Computed values

ZnMnS2, slab cut parallel to the (110) plane, ~7 Å thick ({100} of the parent cubic lattice)
functional: DFT-LDA
workfunction: 4.47 eV

RuHfSr2O6 (#87), (100) slab, d_slab = 11.2 Å
functional: GGA-PBEsol
workfunction: 4.28 eV

RhB (#194), (10-10) slab, d_slab = 11.6 Å
functional: PBE+rVV10L
workfunction: 4.49 eV

TiSSe (#156), two-dimensional (2D) nanosheet, N = 3 layers
functional: DFT-LDA
remark: doubtful
workfunction: 5.65 eV

ZrRu, slab cut parallel to the (110) plane, approximately 11 Å thick, with Pt on the outermost Ru sites
functional: r²SCAN
workfunction: 3.90 eV

TaS2 (R-3m), sheet, 2 layers
functional: WC
workfunction: 5.14 eV
experimental value: TaS2 (P63/mmc): work function = 5.6 eV

fluorite-type CoSi2, (110) slab, d_slab = 5.6 Å
functional: GGA-PBEsol
workfunction: 4.95 eV
experimental value: CoSi2 (Fm-3m): work function = 4.62 eV (polycrystal)

Cu3Au-type Zn3Ti, (111) slab, d_slab = 4.5 Å
functional: RPBE
workfunction: 3.41 eV

PtSeTe (P3m1), (11-20) surface, 5.9 Å film
functional: r²SCAN
workfunction: 5.32 eV

Ta3Ge2Si4, slab cut parallel to the (001) plane, ~13 Å thick ({0001} of the parent hexagonal lattice)
functional: GGA-PBE
workfunction: 4.19 eV

Ti2CN (#123), (110) slab, d_slab = 8.5 Å
functional: GGA-PBEsol
workfunction: 3.57 eV

Sn4Pt (#68), (001) slab, d_slab = 6.5 Å
functional: GGA-PBE
workfunction: 4.16 eV
experimental value: Sn4Pt (orthorhombic Sn4Pt, Ccce): work function = 4.7 eV (film, (010) face, photoemission secondary electron cut-off)

FeSe (#129), two-dimensional (2D) nanosheet, 1-layer slab
functional: GGA-PBEsol
remark: doubtful
workfunction: 4.37 eV
experimental value: FeSe (P4/nmm): work function = 5.05 eV (on the (001) face, by laser photoemission, on a cleaved crystal)

FeB-type HfSi (#62), (100) slab, d_slab = 10.3 Å
functional: GGA-PBEsol
workfunction: 2.85 eV

ZrTe2 (P-3m1), sheet, 4 layers
functional: GGA-PBEsol
workfunction: 4.95 eV

NbTiCN (#156), (11-20) slab, d_slab = 7.4 Å
functional: GGA-PBEsol
workfunction: 3.73 eV

1T-PtSe2 (P-3m1), sheet, 4 layers
functional: GGA-PBE
workfunction: 4.77 eV

Pd, (110) slab, d_slab = 8.2 Å
functional: GGA-PBEsol
workfunction: 4.90 eV
experimental value: work function = 5.07 eV ((110) face, from a review of measurements)

IrRuSi4 (#166), (11-20) slab, d_slab = 7.7 Å
functional: DFT-LDA
workfunction: 4.93 eV

L12 Pt3Mn, (111) slab, d_slab = 11.2 Å
functional: GGA-PBEsol
workfunction: 5.33 eV

SnHfGe2 (R3m), (11-20) surface, 13.0 Å film
functional: r²SCAN
remark: doubtful: the cells may differ in a second way, such as a distortion that only some of them made, so their differences needn't come from the stated change
workfunction: 4.60 eV

Ni2PtFe3 (#12), (100) slab, d_slab = 3.8 Å
functional: GGA-PBEsol
workfunction: 4.25 eV

rock-salt NbC (#225), (001) slab, d_slab = 6.7 Å
functional: GGA-PBEsol
workfunction: 3.59 eV
experimental value: NbC (Fm-3m): work function = 4.1 eV

Zn2CuIrLu4 (#166), (10-10) slab, d_slab = 6.9 Å
functional: GGA-PBEsol
workfunction: 3.41 eV